Computed values

Crystal; Symmetry; Case; Method; Remark; Highest optical phonon frequency at Γ [1/cm]; experiment
Na2LiN9; C2/m; -; PBEsol; without LO-TO splitting; 2254; -
Hf₂Si₃C₄Ge; R3m; P = 6 GPa; r2SCAN; without LO-TO splitting; 849; -
Cu₂PtMn; I4/mmm; -; HSE06; without LO-TO splitting; 227; -
C11b Cr2Al; I4/mmm; -; HSE06; without LO-TO splitting; 439; -
WPdP₂; P6₃/mmc; -; PBEsol; without LO-TO splitting; 391; -
MoPt2-type Ni₂V; -; biaxially strained by +1.6% in the (010) plane; MACE-MPA-0 (machine-learned potential); without LO-TO splitting; 217; -
Mg₂HgBeTe₄; R3m; -; MACE-MPA-0 (machine-learned potential); without LO-TO splitting; 453; -
Cr₂Ti; Fd-3m; [001], [110] shear strain component = +3.38%; PBEsol; without LO-TO splitting; 425; -
SrAg2Zn; R-3m; -; PBEsol; without LO-TO splitting; 173; -
GaAl3P3Sb; Cm; -3% uniaxial strain along [010]; HISS; without LO-TO splitting; 445; -
ZnTiZr₄; P4/mmm; -; PET-OMat-S (machine-learned potential); without LO-TO splitting; 202; -
Sb₃Se₂; R-3m; biaxially strained by -2.4% in the (0001) plane; HSE06; without LO-TO splitting; 197; -
Sc₂LaNC₂; P-3m1; -; HSE06; without LO-TO splitting; 533; -
HfMo2O8; P-3m1; -1.2% biaxial strain in the (0001) plane; vdW-DF2; without LO-TO splitting; 969; -
HfS2; Pca21; -; PBEsol; without LO-TO splitting; 380; HfS2 (P-3m1): highest zone-centre phonon = 336 cm⁻¹ (single crystal, Raman scattering)
Ga₂In₃As₄Sb; R3m; biaxially strained by -1% in the (0001) plane; r2SCAN; without LO-TO splitting; 252; -
L12 Rh₃Nb; -; (110)-plane biaxial strain: +3%, cell clamped out of plane; PBEsol; without LO-TO splitting; 210; -
EuGe2-type BaSi₂; -; (10-10)-plane biaxial strain: +1.5%, cell clamped out of plane; SOGGA; without LO-TO splitting; 416; BaSi2 (orthorhombic, Pnma): highest zone-centre phonon = 486 cm⁻¹ (film, Raman microscopy)
NbW2Mo9; Immm; -1.5% biaxial strain in the (010) plane; PET-OMat-S (machine-learned potential); without LO-TO splitting; 267; -
Sr₄CaSe₃S₂; Cm; -; PBEsol; without LO-TO splitting; 227; -
CuKO; I4/mmm; -; SevenNet-l3i5 (machine-learned potential); without LO-TO splitting; 573; -
Zr₃Cd₂O₈; C2/m; -1.6% uniaxial strain parallel to [001]; PBEsol; without LO-TO splitting; 651; -
Ga₃ZrHf₂; Cmmm; biaxially strained by +0.75% in the (001) plane; MACE-MPA-0 (machine-learned potential); without LO-TO splitting; 180; -
FeMn₂Si; F-43m; -; PBEsol; "not the ground state; doubtful; without LO-TO splitting"; 365; -